First-principles data

At the MACE-MPA-0 (machine-learned potential) level, SrMgIrO6 (P312, no. 149) shows a bulk modulus of 77 GPa.

According to r²SCAN, a neutral aluminum-on-platinum antisite defect in PtNi3Al4 (I4/mmm, no. 139) (supercell size: 32 atoms) has a density of states within about 0.4 eV of the Fermi level of 0.356 states/eV per atom.

According to B1WC, Pb3Mg2Se2Te3 (Immm) has a computed band gap of 1.6 eV.

At the MACE-MPA-0 (machine-learned potential) level, a rhenium-on-zirconium substitution in zirconia (ZrO2) (P42/nmc, no. 137) (sublattice concentration 1/16) shows a substitution energy of 7.4 eV.

At the PBEsol level, a neutral vacancy on the zinc sublattice (site 1 of 7) in MgZn7O8 (Cm, no. 8) (supercell size: 32 atoms) (remark: doubtful: the moment doesn't fit the electron count, so bands are partly filled on this k-mesh) shows a net spin moment of the cell of 1.711 μB and a largest spin moment on one atom of 0.323 μB.

According to optPBE-vdW, CsNiC2N2Br (I4/mmm, no. 139) has a volume of 21 Å³ per atom.

At the PET-OMat-S (machine-learned potential) level, a silicon-on-carbon substitution (site 5 of 6) in HfTaNbC3 (P3m1, no. 156) (sublattice concentration 1/24) shows a substitution energy of 2.5 eV.

According to r²SCAN, BaZnGe3 (100) (I4mm, no. 107) (4.7-Å-thick slab) (remark: doubtful) has a density of states within about 0.2 eV of the Fermi level of 0.518 states/eV per atom.

At the AM05 level, a neutral vacancy on the selenium sublattice (4-fold site) in Cu2HfSSe2 (P-1, no. 2) (supercell size: 24 atoms) shows a computed widest gap near the Fermi level of 0.644 eV and a computed gap between filled and empty levels of 0.644 eV.

According to HSE06, a neutral native potassium interstitial in KHg2AlS4 (I222, no. 23) (vs. pure elements, 32 atoms/cell) (remark: doubtful: it includes the strain energy of another functional's geometry) has a formation energy of 0.0 eV.

According to r²SCAN-L, a neutral Al vacancy (12-fold site) in NiCuAl4 (P-3m1) (24-atom cell) has a density of states within about 0.4 eV of the Fermi level of 0.391 states/eV per atom.

At the HSE06 level, an arsenic-on-tellurium substitution (site 1 of 2) in InSbTe2 (R3m, no. 160) (sublattice concentration 1/14) (remark: doubtful: it includes the strain energy of another functional's geometry) shows a substitution energy of 0.7 eV.

At the LDA level, the (0001) surface of BaMg3 (P63/mmc) (10.7 Å film) shows a work function of 3.3 eV.

In experiments on undoped Al2SiO5 (Pnma), the band gap is 9.1 eV (single crystal, XPS valence edge plus core-level electron energy loss onset). According to mBJ, a copper-on-aluminum substitution (6-fold site) in sillimanite (Al2SiO5) (sublattice concentration 1/8) has a computed widest gap near the Fermi level of 4.652 eV and a computed gap between filled and empty levels of 2.032 eV.

At the r²SCAN level, TaNiSi (10-10) (P-62m, no. 189) (5.3-Å-thick slab) shows a work function of 4.0 eV.

At the HSE06 level, Y3Ge2Si2 (C2/m, no. 12) shows a density of states within about 0.2 eV of the Fermi level of 0.367 states/eV per atom.

According to r²SCAN+SOC, BaMg2Ag4Zn (R-3m, no. 166) has a density of states within about 0.4 eV of the Fermi level of 0.407 states/eV per atom.

According to r²SCAN, Ni4Au3 (100) (I4/mmm, no. 139) (6.9-Å-thick slab) (remark: doubtful: it includes the strain energy of another functional's geometry) has a surface energy of 1.5 J/m².

According to PBEsol, Ti3VC3 (001) (Cmcm, no. 63) (6.5-Å-thick slab) has a density of states within about 0.2 eV of the Fermi level of 0.488 states/eV per atom.

At the LDA level, MoAlSb (100) (I4mm, no. 107) (8.6-Å-thick slab) shows a work function of 4.6 eV.

According to N12, an antimony-on-silicon substitution (site 2 of 2) in Ti5Si4 (P41212, no. 92) (sublattice concentration 1/16) (remark: doubtful: it includes the strain energy of another functional's geometry) has a substitution energy of 1.1 eV.

According to PBEsol, a titanium-on-manganese substitution in MnFeCo2Ni4 (C2/m, no. 12) (sublattice concentration 1/4) has a density of states within about 0.4 eV of the Fermi level of 1.076 states/eV per atom, a spin polarisation near the Fermi level of -16.32 %, a net spin moment of the cell of 38.18 μB and a largest spin moment on one atom of 2.873 μB.

According to r²SCAN, IrNi3B2 (100) (C2/m, no. 12) (11.3-Å-thick slab) has a density of states within about 0.2 eV of the Fermi level of 0.485 states/eV per atom.

At the r²SCAN level, LaYAg2 (110) (Fm-3m, no. 225) (10.4-Å-thick slab) shows a density of states within about 0.2 eV of the Fermi level of 0.952 states/eV per atom.

According to PBEsol+DMFT, NiCu3Al2 (C2/m, no. 12) has a largest lasting moment of a d shell in the paramagnet of 0.213 μB, a largest instantaneous moment of a d shell of 0.996 μB and a mass enhancement of the quasiparticles of 1.503.

At the HSE06+D3(BJ) level, an antimony-on-mercury substitution in HHgOF (P212121, no. 19) (sublattice concentration 1/8) shows a substitution energy of -0.8 eV.

At the r²SCAN level, the neutral nitrogen interstitial in YCo3 (C2/m, no. 12) (supercell size: 36 atoms) shows a density of states within about 0.4 eV of the Fermi level of 0.851 states/eV per atom, a spin polarisation near the Fermi level of -52.48 %, a net spin moment of the cell of 36.8 μB and a largest spin moment on one atom of 1.874 μB.

At the r²SCAN level, a bismuth-on-niobium substitution (site 2 of 4) in Ta3Nb4N7 (P3m1, no. 156) (25% Bi substitution) shows a lattice constant a of 2.995 Å, a lattice constant c of 21.01 Å, a mean distance from the doped site to its 6 nearest neighbours of 2.748 Å and a change in volume per atom of 7.703 %.

According to HSE03, CaMgLa4Zn6 (I4/mmm, no. 139) has a computed band gap of 0.0 eV.

According to r²SCAN, a neutral nickel-on-phosphorus antisite defect in Ba2NiP (R3m, no. 160) (supercell size: 28 atoms) has a density of states within about 0.4 eV of the Fermi level of 0.632 states/eV per atom.

At the BEEF-vdW level, a neutral copper-on-tin antisite defect in CuSn2GaO4 (C2/m, no. 12) (vs. pure elements, 32 atoms/cell) (remark: doubtful: it includes the strain energy of another functional's geometry) shows a formation energy of 1.8 eV.

At the HSEsol level, Mg2ZnTe3 (010) (Cc, no. 9) (13.4-Å-thick slab) shows an electron affinity of 3.3 eV.